DFT results

Compound	Space group	Functional	Mean atomic volume [Å³/atom]	measured
CO2-III	-	optB86b-vdW	15	CO2 (Pa-3): volume = 14.82 Å³/atom (150 K, diffraction)
YNb3C3	Cm, #8	PBEsol	14	-
MgAg4Bi2	C2/c	r2SCAN+rVV10	22	-
Mg3FeInN4	Pna21, #33	r2SCAN	13	-